Simulation summary

According to r2SCAN+U, Fe2O(PO4) [#15] has a bulk modulus of 166 GPa.
According to r2SCAN meta-GGA, SrLaTi2O5F [#26] has a bulk modulus of 140 GPa.
At the r2SCAN meta-GGA level, HfNbFe4Sn2 [#123] shows a bulk modulus of 139 GPa.
According to r2SCAN meta-GGA, CrN [#187] has a bulk modulus of 229 GPa. Experimentally, CrN (Pnma) has a bulk modulus of 262 GPa (powder, 295 K, synchrotron XRD in a diamond-anvil cell).
At the r2SCAN+U level, Cd3Fe9O16 [#6] shows a bulk modulus of 171 GPa.
According to DFT (PBEsol), Zr2Mn3Ga [#194] has a bulk modulus of 186 GPa.
According to r2SCAN meta-GGA, SiO2 [#62] has a bulk modulus of 44 GPa. In the lab, SiO2 (amorphous) shows a bulk modulus of 36.5 GPa (isothermal).
According to r2SCAN meta-GGA, Ta3BN [#63] has a bulk modulus of 296 GPa.
According to r2SCAN meta-GGA, NaMn6N9 [P-62m] has a bulk modulus of 68 GPa.
At the r2SCAN+rVV10 level, BaAgAs [#194] shows a bulk modulus of 53 GPa.
According to r2SCAN meta-GGA, half-Heusler YAuSn has a bulk modulus of 89 GPa.
According to r2SCAN+rVV10, CsAgMoS4 [P2] has a bulk modulus of 20 GPa.